crystal	symmetry	experiment	theory	result
Ta3SiN	Cmcm, No. 63	-	r2SCAN meta-GGA	states at Fermi level with spin-orbit coupling 0.33 per eV per atom; cohesive energy with spin-orbit coupling 7.24 eV/atom
C6H6Cl2N2OPd	P21/c	volume = 12.25 Å³/atom (200 K, diffraction)	r2SCAN+rVV10	volume 11.8 Å³ per atom